Computed values

AuCa2MgN (P4/mmm), lattice fixed to that of Ca2MgZnN | r²SCAN | mean distance to the nearest neighbour 2.474 Å | mean distance from the Au site to its 12 nearest neighbours 3.320 Å
Mg4Se5Zn (R-3m) | r²SCAN | median energy of the optical transitions 5.977 eV
Al5PSb4 (R3m), (0001) plane strained biaxially by +1.5%, remaining dimensions unchanged | LDA (remark: doubtful: the gap is so narrow that the bands may be inverted) | electron effective mass 0.11 m_e
CuEu2H6 (P-3m1) | PBEsol | density of states within about 0.2 eV of the Fermi level 0.884 states/eV per atom | spin polarisation near the Fermi level 86.55 % | shear modulus (Hill average) 47.04 GPa | Young's modulus (Hill average) 116.2 GPa | elastic constant C11 138.5 GPa | elastic constant C12 53.10 GPa
In4Ga2Se5S (P3m1), at 2 GPa | MS-B86bl | hole mass (harmonic mean over directions) 0.222 m_e
Hg5S3Se2 (Cm), +0.8% strain applied along the [010] axis | r²SCAN | longest distance from Hg to its first shell of neighbours 2.683 Å | mean transverse strain -0.307 %
O8SiWY2 (I-4) | MACE-MPA-0 (machine-learned potential) | volume 12.1 Å³/atom
AuOSY (Cmme) | HSE06 | theoretical smallest direct gap 1.180 eV
Hg4Mg3Se7 (R3m) | PET-MAD-S 1.6 (machine-learned potential) (remark: without LO-TO splitting) | highest zone-center phonon 317 cm-1
Cd5La2Zn3 (C2) | PBEsol | formation energy -0.24 eV/atom
S8TiW2 (P-3m1) | r2SCAN+D3(BJ) | volume 24.0 Å³/atom
CoNi3Sn3 (Cm) | LDA | density of states within about 0.2 eV of the Fermi level 0.860 states/eV per atom | spin polarisation near the Fermi level -28.39 % | largest spin moment on one atom 0.914 μB
Al3CoTi4 (Cm), -1% equibiaxial strain in (001) | PBEsol | density of states within about 0.2 eV of the Fermi level 0.976 states/eV per atom | energy relative to the unstrained cell 1.690 meV/atom | mean in-plane stress, positive in tension -1.639 GPa
Ta5WV4 (P4/mmm) | r²SCAN | bulk modulus 206 GPa
HfRu3C (Pm-3m), -1.6% biaxial strain in the (110) plane | LAK | density of states within about 0.2 eV of the Fermi level 0.253 states/eV per atom
CFe4Ga4 (I4/mmm) | PBEsol | volume 11.8 Å³/atom
Br2C4F6Te (C2/c) | AM05 | hole mass (harmonic mean over directions) 2.364 m_e
ClOV, 2D sheet | HSE06 (remark: doubtful: this k-mesh is coarse for a metal) | electron affinity 4.75 eV
Pt2PdSe6 (P-31m), +2.25% shear strain between [11-20] and [1-100] | r2SCAN+D3(BJ)-ATM | density of states within about 0.2 eV of the Fermi level 0.238 states/eV per atom | energy relative to the unstrained cell 1.830 meV/atom | shear stress 1.261 GPa
Br6CaNi (R-3) | HSE12s (remark: doubtful) | electron effective mass 2.31 m_e
Cs2F5KOSn (I4mm) | MS2 | electron effective mass 0.55 m_e
SrCaPd2O6 (Amm2), -0.8% uniaxial strain along [010] | PBEsol | electron effective mass 1.10 m_e
MnZn3Te2Se2 (Cmm2) | vdW-DF-cx (remark: not the ground state) | magnetic moment 0.62 μB/atom
AsB2Bi (R3m), -1% strain applied along the [11-20] axis | r²SCAN | volume 17.0 Å³/atom
C5N4 (R3c), +3% equibiaxial strain in (11-20) | r2SCAN+rVV10 (remark: doubtful) | hole mass (harmonic mean over directions) 2.838 m_e
BaPdIrSi2 (I-4m2) | SCAN | density of states within about 0.2 eV of the Fermi level 0.513 states/eV per atom
Au2InSb (P-1) | PBEsol | formation energy -0.13 eV/atom
Ta4Nb4Mo (I4/mmm) | PET-OMat-S (machine-learned potential) | bulk modulus 184 GPa
C4H5N3S (P-1) | r2SCAN+D3(BJ) | lattice constant a 6.453 Å | lattice constant b 6.462 Å | density 1.554 g/cm³ | mean distance to the nearest neighbour 1.176 Å [lab value: a = 6.456, b = 6.558, c = 6.791 Å (single crystal, 113 K, single-crystal X-ray diffraction, on the paper's own axes)]
FeNbRu2 (P4/mmm) | PBEsol+DMFT | largest lasting moment of a d shell in the paramagnet 2.723 μB | largest instantaneous moment of a d shell 2.913 μB
Rb2LaBiS4 (P2/m), at 1 GPa | HSE06 | theoretical band gap 2.69 eV
Mg10N4SeS3 (P1) | r²SCAN | volume 15.1 Å³/atom